Simulation summary

compound & space group & system & theory & remark & result & observed \\
\hline
ordered Mg$_{0.125}$Zn$_{0.875}$O & C2/m & -1% equibiaxial strain in (001) & PET-OMAD-S (machine-learned potential) & - & strain energy per atom 1.739 meV atom⁻¹; direction-averaged in-plane stress σ$_{ip}$ (positive for tension) -2.909 GPa & - \\
rock-salt PbSe & Fm-3m & - & LDA & - & bulk modulus K 58 GPa & bulk modulus 54.1 GPa \\
ZnEuSe$_{2}$ & Pnma & - & PBE+U & - & cell volume per atom 26.3 A^3/atom & - \\
Sn$_{2}$Ge$_{5}$Si$_{5}$ & P1 & +0.75% shear deformation between [010] and [001] & GGA-PBEsol & doubtful: it relaxed to a cell whose proportions differ from the given one's by over 8% & calculated VBM–CBM gap 0.00 eV & - \\
CrHgRbF$_{6}$ & Imma & - & r²SCAN & - & magnetic moment 0.00 Bohr magnetons per atom & - \\
ordered AlSe$_{0.5}$S$_{0.5}$ & P$\bar{6}$m2 & - & GW (G0W0 from PBE) & - & calculated VBM–CBM gap 2.13 eV & - \\
YCd3 & Fm-3m & - & PW91 & without LO-TO splitting & ω$_{max}$(Γ) 148 cm⁻¹ & - \\
SnGePCl & - & atomically thin sheet, in-plane ε$_{xx}$ = ε$_{yy}$ = +0.75% & LAK & - & strain energy per atom 0.459 meV atom⁻¹; average in-plane stress σ$_{2D}$ (+ tensile, − compressive) 0.417 N/m & - \\
ordered Sn$_{0.1}$Ge$_{0.8}$Si$_{0.1}$ & Cm & - & GGA-PBEsol & - & minimum optical phonon frequency ω$_{min}$ at the Γ point (imaginary modes negative) 50.05 cm⁻¹ & - \\
Al$_{2}$Mg$_{3}$N$_{4}$ & C2/c & -2.25% equibiaxial strain in (010) & HSE06@PBE & - & calculated VBM–CBM gap 4.20 eV & - \\
high-pressure rhombohedral KO$_{3}$Cl & - & - & LDA & - & calculated E$_{g}$ (direct) 5.024 eV & KO3Cl (P21/m): band gap 8.0 eV (reflection and photoemission yield spectra) \\
PbCdSSe & R3m & +2% uniaxial strain along [0001] & MACE-MPA-0 (machine-learned potential) & - & cell volume per atom 25.4 A^3/atom & - \\
ZrVSi2 & Pmc21 & - & PET-OMAD-S (machine-learned potential) & - & formation enthalpy -0.65 eV atom⁻¹ & - \\
hcp Cd & P63/mmc & -1% biaxial strain in the (0001) plane & MACE-MPA-0 (machine-learned potential) & - & strain energy per atom 1.169 meV atom⁻¹; direction-averaged in-plane stress σ$_{ip}$ (positive for tension) -0.861 GPa & - \\
β-quartz silica & - & -2% equibiaxial strain in (10$\bar{1}$0) & GGA-PBE & - & cell volume per atom 13.7 A^3/atom & unstrained SiO2 (P6222): volume 13.23 Å³/atom (diffraction) \\
tantalum arsenide & Fm$\bar{3}$m & - & r²SCAN & - & cell volume per atom 18.1 A^3/atom & - \\
VRbCl$_{3}$ & P6$_{3}$/mmc & +2.25% (0001) biaxial strain, out-of-plane dimension fixed & MACE-MPA-0 (machine-learned potential) & - & strain energy per atom 2.437 meV atom⁻¹; direction-averaged in-plane stress σ$_{ip}$ (positive for tension) 0.514 GPa & - \\
ordered Hf$_{0.5}$Ti$_{0.5}$O$_{2}$ & C2/m & - & rev-vdW-DF2 & - & m$_{h}$* (harmonic average over directions) 1.828 mₑ & - \\
MnMg & Pm$\bar{3}$m & with the lattice vectors of LiMg & GGA-PBEsol & - & density of states within about 0.2 eV of the Fermi energy 0.853 states/eV per atom; mean carrier speed at the Fermi energy 4.408 10⁵ m/s; spin polarization near the Fermi level -56.91 %; max. atomic spin moment m$_{s}$ 3.885 Bohr magnetons & - \\
ordered Ga$_{0.5}$Al$_{0.5}$P & P3m1 & -0.8% strain applied along the [0001] axis & BLYP & - & average electron effective mass 0.13 mₑ & - \\
Mo$_{2}$WTaSe$_{8}$ & P$\bar{6}$m2 & -0.5% equibiaxial strain in (11$\bar{2}$0) & PBE+D3(BJ) & - & unit cell dimension a 3.306 Å; unit-cell parameter c 25.27 Å; density 8.226 g cm⁻³; mean nearest-neighbor separation 2.542 Å; minimum first-shell distance around W 2.538 Å; distance from tungsten to the furthest atom in its first coordination sphere 2.542 Å & - \\
Sn$_{6}$TeS$_{2}$Se$_{3}$ & Cm & - & PET-OMAD-S (machine-learned potential) & - & VRH shear modulus G 13.89 GPa; E$_{VRH}$ 36.05 GPa; ν$_{H}$ 0.298; isotropic aggregate V$_{P}$ 2.871 km/s; v$_{t}$ (polycrystal) 1.541 km/s; Debye temperature derived from elastic moduli 170.8 K & - \\
ZnCaO$_{2}$ & P$\bar{4}$m2 & +1.5% equibiaxial strain in (001) & rigid-ion Morse (force field) & doubtful: it relaxed to a cell whose proportions differ from the given one's by over 8%; without LO-TO splitting & ω$_{max}$(Γ) 570 cm⁻¹ & - \\
BiCuO$_{3}$ & R$\bar{3}$c & at p = 6 GPa & MACE-MPA-0 (machine-learned potential) & - & cell volume per atom 13.3 A^3/atom & - \\
Mo$_{3}$VS$_{6}$Se$_{2}$ & Pm & - & vdW-DF-cx & - & density of states within about 0.4 eV of the Fermi energy 0.254 states/eV per atom & - \\
tetragonal AuCsCl$_{3}$ perovskite & I4/mmm & +0.8% strain applied along the [001] axis & GGA-PBEsol & - & minimum optical phonon frequency ω$_{min}$ at the Γ point (imaginary modes negative) 35.95 cm⁻¹ & - \\
ordered AlAs$_{0.5}$Sb$_{0.5}$ & P3m1 & -1% strain applied along the [0001] axis & GGA-PBE & - & strain energy per atom 0.913 meV atom⁻¹; axial stress under uniaxial loading (tensile positive) -1.102 GPa & - \\
copper aluminum ditelluride & P3m1 & at p = 2 GPa & r2SCAN+D3(BJ) & - & cell volume per atom 26.2 A^3/atom & - \\
MoWSe$_{2}$Te$_{2}$ & P3m1 & - & rev-vdW-DF2 & - & cell volume per atom 22.9 A^3/atom & - \\
chromium niobate & Cmmm & ferromagnetic (110) planes stacked antiferromagnetically & r²SCAN & - & magnetic moment 0.00 Bohr magnetons per atom & - \\
ordered Hg$_{0.5}$Zn$_{0.5}$Se & R3m & - & r2SCAN+D3(BJ) & - & cell volume per atom 25.6 A^3/atom & - \\
ReMo2HfS8 & P3m1, no. 156 & on the lattice of TiMo2ReS8 & PBE+D3(BJ) & - & mean nearest-neighbor separation 2.420 Å; ⟨d$_{NN}$⟩ (Hf site, 6-fold coordination) 2.482 Å & - \\